HSE06 run on chalcopyrite ZnSnAs2 (I-42d) finished: calculated band gap = 0.67 eV [measured: band gap = 0.7 eV (polycrystal, thermal gap from Arrhenius slope of high-temperature conductivity)]
PBE0 run on Ra2LuTaO6 (R-3m, #166) finished: calculated band gap = 5.06 eV
HSE06 run on YSiS3 (R-3, #148) finished: calculated band gap = 2.27 eV
r2SCAN run on BeB2O4 (P21/c) finished: calculated band gap = 8.80 eV
HSE06 run on Ca2HfO4 (Pbam, #55) finished: calculated band gap = 5.47 eV
r2SCAN run on technetium carbide (I41md, #109) finished: calculated band gap = 0.00 eV
HSE06 run on CdSiN2 (I-42d, #122) finished: calculated band gap = 3.06 eV
r2SCAN run on InWO4 (C2/c, #15), spin-paired calculation finished: calculated band gap = 1.67 eV
HSE06 run on KTl2Pt2Ir3Te10 (C2/m) finished: calculated band gap = 0.31 eV
HSE06+D3 run on Hg2AsI (I-42d, #122) finished: calculated band gap = 0.64 eV
HSE06 run on AlSbO3 (R-3) finished: calculated band gap = 4.13 eV
HSE06 run on BaCrTeO6 (C2, #5) finished: calculated band gap = 2.89 eV
r2SCAN+U run on Mg3FeAlGeO8 (R3m) finished: calculated band gap = 3.08 eV
HSE06 run on BiCdO3 (R3, #146) finished: calculated band gap = 1.78 eV
r2SCAN run on ZnTeO4 (P2/c, #13) finished: calculated band gap = 1.49 eV
an optimally tuned hybrid with spin-orbit coupling run on Y2Zr2O7 (Fd-3m) finished: calculated band gap = 5.11 eV
HSE06 run on ScInSe2 (R-3m, #166) finished: calculated band gap = 0.42 eV
HSE06 run on LaAlN2 (Pna21, #33) finished: calculated band gap = 2.89 eV
r2SCAN run on Y3Zn2Al2Ge4As (P2/m, #10) finished: calculated band gap = 0.00 eV
HSE06 run on CuPt-ordered InGaP2 (R3m) finished: calculated band gap = 1.49 eV [measured: band gap = 1.85 eV (CuPt-ordered, 298 K, ordered alloy, smallest gap observed)]
r2SCANh run on La2MoO6 (I41/acd, #142) finished: calculated band gap = 3.90 eV [measured: optical gap = 3.65 eV (at an unstated temperature, by reflection spectroscopy, on a powder)]
G0W0 with spin-orbit coupling run on BeGa2O4 (Pnma, #62) finished: calculated band gap = 6.27 eV
r2SCAN run on Pa2PbC (R-3m) finished: calculated band gap = 0.00 eV
G0W0 with spin-orbit coupling run on NbO2I (Ama2, #40) finished: calculated band gap = 2.19 eV
HSE06 run on Cu2CdGeSe3S (Cm) finished: calculated band gap = 1.02 eV
r2SCAN run on Cs15RbSn8Br12Cl36 (Pmm2, #25) finished: calculated band gap = 2.64 eV
HSE06 run on SnGeTe2 (P63mc, #186) finished: calculated band gap = 0.55 eV
HSE06 run on ZnPt4S5 (I-4m2) finished: calculated band gap = 2.05 eV
HSE06 run on TiSnCl6 (R3, #146) finished: calculated band gap = 1.94 eV
HSE06 run on RbTe2O6 (C2/m, #12) finished: calculated band gap = 2.38 eV
HSE06 run on TiGe2O6 (P42/mnm, #136) finished: calculated band gap = 3.27 eV
TASK run on NaLi2In3Se3S3 (Cm, #8) finished: calculated band gap = 2.27 eV